Within PBEsol, CdPtNbLi (space group No. 216) is found to have a bulk elastic modulus of 154 GPa.
Mo$_3$TiCN (space group No. 44) was studied in SevenNet-0 (machine-learned potential), where its bulk elastic modulus equals 222 GPa.
Within PET-OMAD-S (machine-learned potential), Ag$_2$Ca$_3$ (space group No. 71) is found to have a bulk elastic modulus of 31 GPa.
Sr2SF2 (space group I4/mmm) was studied in SevenNet-l3i5+D3(BJ) (machine-learned potential), where its bulk elastic modulus equals 58 GPa.
GaIr$_7$ (space group No. 225) was studied in PET-OMat-S (machine-learned potential), where its bulk elastic modulus equals 309 GPa.
TaGaBa$_2$O$_6$ (space group No. 225) was studied in MACE-MPA-0+D3(BJ) (machine-learned potential), where its bulk elastic modulus equals 155 GPa.
post-perovskite calcium ruthenium trioxide was studied in PET-OMAD-S (machine-learned potential), where its bulk elastic modulus equals 170 GPa.
Within rVV10, Pt4Se7S (space group P3m1) is found to have a bulk elastic modulus of 53 GPa.
Within HSE06, NbCo4Ga (space group F-43m) is found to have a bulk elastic modulus of 244 GPa.
ordered BeBr$_{1.5}$I$_{0.5}$ (space group No. 8) was studied in rVV10, where its bulk elastic modulus equals 13 GPa.
SnCs$_2$P$_2$ (space group No. 72) was studied in PBEsol, where its bulk elastic modulus equals 19 GPa.
ZnTi$_3$N (space group No. 194) was studied in PET-OMat-S (machine-learned potential), where its bulk elastic modulus equals 129 GPa.
Within PET-OMAD-S (machine-learned potential), GaAl$_4$InN$_6$ (space group No. 8) is found to have a bulk elastic modulus of 182 GPa.
Au$_3$Mo$_2$Mg (space group No. 123) was studied in PBEsol, where its bulk elastic modulus equals 181 GPa.
B2 iron monosilicide (at 6 GPa) was studied in r2SCAN, where its bulk elastic modulus equals 298 GPa. Measurements on FeSi (Pm-3m) find a bulk modulus of 225 GPa (powder, experimental equation of state to 67 GPa).
RaPbSO6 (space group P312) was studied in PET-MAD-S 1.6 (machine-learned potential), where its bulk elastic modulus equals 93 GPa.